Calculated properties

## CsRb2Na3Sb2 (R-3m)
PBEsol+D3 results
remark: doubtful: it includes the strain energy of another functional's geometry
formation energy: -0.36 eV/atom

## orthorhombic Ag3TaSe2Te2 (Cmm2)
HSE06 results
computed smallest direct gap: 2.526 eV

## monoclinic ordered Mg0.25Hg0.25Zn0.5Te0.75Se0.25 (Cm)
SevenNet-0 (machine-learned potential) results
transverse speed of sound in a polycrystal: 1.553 km/s
elastic Debye temperature: 165.9 K

## tetragonal SrCuZnGa2 (I-4m2)
rVV10 results
computed band gap: 0.00 eV

## rhombohedral ordered In0.5Ga0.5Sb (R3m)
PBEsol results
remark: without LO-TO splitting
highest zone-center phonon: 210 cm-1

## cubic FeGe (Pm-3m)
OFR2 results
computed band gap: 0.00 eV
lab value: FeGe (hexagonal kagome (CoSn type), P6/mmm): band gap = 0 eV (metallic, no gap)

## tetragonal LiAg2SbS4 (I-4), +1% uniaxial strain along [110], other dimensions held
PBEsol+D3(BJ) results
computed smallest direct gap: 0.830 eV

## hexagonal TiS (P-6m2), +1.5% shear strain between [1-100] and [0001]
PBEsol results
lowest optical phonon at the zone centre (negative if imaginary): 341.2 cm⁻¹